Calculated properties

compound	space group	case	theory	result	measured
calcium dicarbide	I4/mmm	-	GGA-PBEsol	lattice constant a 3.825 Å; lattice constant c 6.346 Å; density 2.293 g/cm³; mean distance to the nearest neighbour 1.688 Å; shortest distance from Ca to another atom 2.542 Å	a = 3.88 Å, density = 2.27 g/cm³
Nb3WO8	Cmmm	+2% biaxial strain parallel to (010)	r²SCAN	lattice constant a 7.126 Å; lattice constant b 6.963 Å; lattice constant c 5.812 Å; density 6.801 g/cm³; mean distance to the nearest neighbour 2.018 Å; shortest distance from Nb to its first shell of neighbours 2.025 Å	-
GaAl5N6	P-6m2	-	r²SCAN	lattice constant a 3.295 Å; lattice constant c 12.69 Å; density 4.017 g/cm³; mean distance to the nearest neighbour 1.903 Å	-
Ge2SbGaTe5	P3m1	-	rev-vdW-DF2	lattice constant a 4.200 Å; lattice constant c 16.73 Å; density 6.335 g/cm³; mean distance to the nearest neighbour 2.929 Å; shortest distance from Ge to its first shell of neighbours 2.936 Å; longest distance from Ge to its first shell of neighbours 3.001 Å	-
DyCo3As2	C2/m	-	GGA-PBE	lattice constant a 15.42 Å; lattice constant b 3.782 Å; lattice constant c 9.376 Å; β of the conventional cell 106.9 °	-
Al3PAsSb	P3m1	at a pressure of 6 GPa	GGA-PBE	lattice constant a 4.002 Å; lattice constant c 9.859 Å; density 3.747 g/cm³; mean distance to the nearest neighbour 2.409 Å; shortest distance from P to its first shell of neighbours 2.338 Å; longest distance from P to its first shell of neighbours 2.404 Å	-
Ni2GeSi	Pmc21	-	GGA-PBEsol	lattice constant a 3.428 Å; lattice constant b 5.628 Å; lattice constant c 5.182 Å; density 7.245 g/cm³; mean distance to the nearest neighbour 2.293 Å; shortest distance from Ni to its first shell of neighbours 2.269 Å	-
Ca2Mg2OF6	Pmmn	-	GGA-PBEsol	lattice constant a 7.019 Å; lattice constant b 7.441 Å; lattice constant c 5.197 Å; density 3.166 g/cm³; mean distance to the nearest neighbour 2.079 Å	-
Ru5CuAl6	Cmmm	uniaxial [001] strain of -1.2%	GGA-PBEsol	lattice constant a 5.977 Å; lattice constant b 17.75 Å; lattice constant c 2.966 Å; density 7.711 g/cm³; mean distance to the nearest neighbour 2.548 Å; shortest distance from Al to its first shell of neighbours 2.534 Å	-
Al4HfZrC5	R3m	-1% biaxial strain parallel to (0001)	r²SCAN	lattice constant a 3.294 Å; lattice constant c 41.05 Å; density 5.652 g/cm³; mean distance to the nearest neighbour 2.072 Å; shortest distance from C to its first shell of neighbours 1.931 Å; longest distance from C to its first shell of neighbours 2.366 Å	-
Mg2ZnO3	Immm	+4.5% biaxial strain in the (001) plane	GGA-PBEsol	lattice constant a 3.131 Å; lattice constant b 4.419 Å; lattice constant c 8.773 Å; density 4.432 g/cm³; mean distance to the nearest neighbour 2.137 Å; shortest distance from Zn to its first shell of neighbours 2.159 Å	-
CdTi2SnO6	R3	-	GGA-PBEsol	lattice constant a 5.263 Å; lattice constant c 15.39 Å; density 5.707 g/cm³; mean distance to the nearest neighbour 1.963 Å	-
Sr3HfTi2O9	P4/mmm	-1% biaxial strain parallel to (001)	GGA-PBE	lattice constant a 3.988 Å; lattice constant c 12.04 Å; density 5.904 g/cm³; mean distance to the nearest neighbour 2.135 Å; shortest distance from O to its first shell of neighbours 1.942 Å; longest distance from O to its first shell of neighbours 2.118 Å	-
EuAl2Ge	Pnma	-	PBE+U	lattice constant a 7.335 Å; lattice constant b 4.326 Å; lattice constant c 11.32 Å	a = 7.294, b = 4.306, c = 11.237 Å (powder X-ray diffraction, on the paper's own axes)
Ti3CuAl2	P2/m	-	GGA-PBEsol	lattice constant a 4.830 Å; lattice constant b 5.470 Å; lattice constant c 6.841 Å; density 4.798 g/cm³; mean distance to the nearest neighbour 2.718 Å; β of the conventional cell 90.46 °	-
MgCd2Zn3O6	C222	-	GGA-PBE	lattice constant a 4.800 Å; lattice constant b 14.34 Å; lattice constant c 4.796 Å; density 5.444 g/cm³; mean distance to the nearest neighbour 2.041 Å; shortest distance from Zn to its first shell of neighbours 2.015 Å	-
ScBiO2Te	I4mm	-	GGA-PBE	lattice constant a 3.868 Å; lattice constant c 12.49 Å; density 7.346 g/cm³; mean distance to the nearest neighbour 2.421 Å	-
ThPd	Pnma	+0.5% biaxial strain parallel to (001)	r²SCAN	lattice constant a 7.344 Å; lattice constant b 4.597 Å; lattice constant c 5.801 Å; density 11.48 g/cm³; mean distance to the nearest neighbour 2.983 Å; shortest distance from Th to its first shell of neighbours 3.010 Å	ThPd (Pnma): a = 7.249, b = 4.571, c = 5.856 Å (diffraction, on the paper's own axes)
magnesium metaniobate	P-421m	-	GGA-PBE	lattice constant a 4.759 Å; lattice constant c 9.375 Å; density 4.788 g/cm³; mean distance to the nearest neighbour 1.935 Å; shortest distance from O to its first shell of neighbours 1.835 Å; longest distance from O to its first shell of neighbours 2.235 Å	MgNb2O6 (magnocolumbite, Pbcn): density = 4.99 g/cm³
ZrTiPb2	Pmma	-	LDA	lattice constant a 8.266 Å; lattice constant b 4.108 Å; lattice constant c 5.031 Å; density 10.76 g/cm³; mean distance to the nearest neighbour 2.914 Å; shortest distance from Ti to its first shell of neighbours 2.914 Å	-
Ba4Co6MoO16	Fmm2	-	PBE+U	lattice constant a 14.11 Å; lattice constant b 14.12 Å; lattice constant c 9.997 Å	-
Zr2Fe	I4/mcm	-	GGA-PBEsol	lattice constant a 6.177 Å; lattice constant c 5.645 Å; density 7.349 g/cm³; mean distance to the nearest neighbour 2.672 Å	a = 6.369, c = 5.591 Å (powder X-ray diffraction)
HfTiSi2O8	I-4m2	-2.4% biaxial strain parallel to (001)	GGA-PBE	lattice constant a 6.344 Å; lattice constant c 6.079 Å; density 5.573 g/cm³; mean distance to the nearest neighbour 1.694 Å; shortest distance from Hf to its first shell of neighbours 2.036 Å; longest distance from Hf to its first shell of neighbours 2.300 Å	-
Ba2ScTaO6	Pmm2	-3% biaxial strain parallel to (010)	GGA-PBEsol	lattice constant a 3.961 Å; lattice constant b 8.439 Å; lattice constant c 3.968 Å; density 7.469 g/cm³; mean distance to the nearest neighbour 2.135 Å; shortest distance from O to its first shell of neighbours 1.972 Å	-